Calculated properties

[r²SCAN] rhombohedral Cu2CaLi2As2 (space group R-3m): atomic volume = 17 A^3/atom
[r2SCAN+rVV10] orthorhombic Ta2B2O11C2 (space group Amm2): atomic volume = 18 A^3/atom
[r²SCAN] hexagonal Al4GaW (space group P6_322): atomic volume = 15 A^3/atom
[r2SCAN+D3] 1T-Nb2CS2 (space group P-3m1): atomic volume = 16 A^3/atom; vs measured: volume 15.82 Å³/atom (diffraction)
[r2SCAN+rVV10] tetragonal Na2RbPO4 (space group I-42m): atomic volume = 14 A^3/atom
[r²SCAN] hexagonal RhSrP (space group P6_3/mmc): atomic volume = 21 A^3/atom
[r2SCAN+rVV10] rhombohedral CsSi4Se10H3 (space group R3): atomic volume = 30 A^3/atom
[r2SCAN+rVV10] rhombohedral Ge4Te2IBr3 (space group R3m): atomic volume = 29 A^3/atom
[r2SCAN+rVV10] MgZnGe2Te4 (space group P3m1): atomic volume = 29 A^3/atom
[r²SCAN] hexagonal VSnS2 (space group P6_3/mmc): atomic volume = 19 A^3/atom
[r²SCAN] PdSb2 (space group Pnnm): atomic volume = 24 A^3/atom; vs measured: PdSb2 (Pa-3): volume 22.45 Å³/atom (diffraction)
[r2SCAN+rVV10] cubic BiTh (space group Pm-3m): atomic volume = 30 A^3/atom
[PBE] cubic AlIr3Ti4 (space group Im-3m): atomic volume = 15 A^3/atom
[r²SCAN] triclinic Sn2InF5 (space group P-1): atomic volume = 20 A^3/atom
[r²SCAN] monoclinic Cu2BaO2 (space group C2/m): atomic volume = 18 A^3/atom; vs measured: Cu2BaO2 (I41/amd): volume 16.48 Å³/atom (diffraction)
[r²SCAN] Na3BaMgSn (space group P4/nmm): atomic volume = 38 A^3/atom